DFT results

1. Cu2HgSnS4 [I-42m], interstitial F: the study of a defect (r2SCAN, against HSE06's band edges) E$_{form}$ (mid-gap Fermi level, growth conditions favoring the defect) 1.50 eV, midgap interstitial formation energy E$_{form}$ relative to the elemental phase -1.85 eV
2. MgPt$_{7}$Si$_{2}$ [I4/mmm], (116) face: r²SCAN E$_{ad}$ of O using r²SCAN 0.49 eV, OH adsorption energy using the regularized-restored SCAN (r²SCAN) functional -0.33 eV, r²SCAN adsorption energy difference ΔE_O − ΔE_OH 0.82 eV
3. Li5NiNb6O18 [P3]: r²SCAN formation energy -2.67 eV/atom
4. CdMg$_{7}$O$_{48}$Ta$_{16}$ [Fmmm]: HSE atomic volume 11.5 Å3/atom
5. α-Hf, (10$\bar{1}$0) face: r2SCAN+rVV10 WF 3.97 eV [measured: Hf (P63/mmc): work function = 3.9 eV (commercially pure, 0.2-3% Zr)]
6. CuMg$_{15}$S$_{16}$ [I4/mmm]: r2SCANh calculated bandgap 1.54 eV
7. Al$_{2}$Ge$_{2}$O$_{7}$ [C2/c]: HSE calculated smallest valence-to-conduction band separation at the same k-point 5.61 eV, bandgap calculated with spin–orbit coupling (SOC) 5.61 eV, ρ 4.07 g/cm3, energy above the convex hull of competing phases 12 meV/atom
8. Al$_{14}$Ca$_{11}$O$_{32}$ [C2]: HSE calculated bandgap 4.90 eV
9. Cu$_{3}$Sb$_{4}$Tm$_{3}$ [I$\bar{4}$3d]: the Wannier-Mott model (on r2SCAN's masses and permittivity) (remark: by the Wannier-Mott model; 4f levels left out) calculated exciton binding energy E$_{b}$ accounted for in the optical band gap 0.01 eV
10. MgNb$_{2}$O$_{15}$Pb$_{5}$Ti$_{2}$ [Cm]: r²SCAN ρ 7.98 g/cm3, energy above the convex hull of competing phases 14 meV/atom, E$_{coh}$ 5.62 eV/atom
11. ordered Cd$_{0.25}$Zn$_{0.75}$Se [I$\bar{4}$2m]: HSE calculated bandgap 2.10 eV [measured: Cd0.25Zn0.75Se (alloy, F-43m): band gap = 2.46 eV (film, 15 K, photoluminescence)]
12. AlMn$_{2}$Pt$_{5}$ [Pbam]: r²SCAN minimum site-exchange energy of two unlike atoms 0.41 eV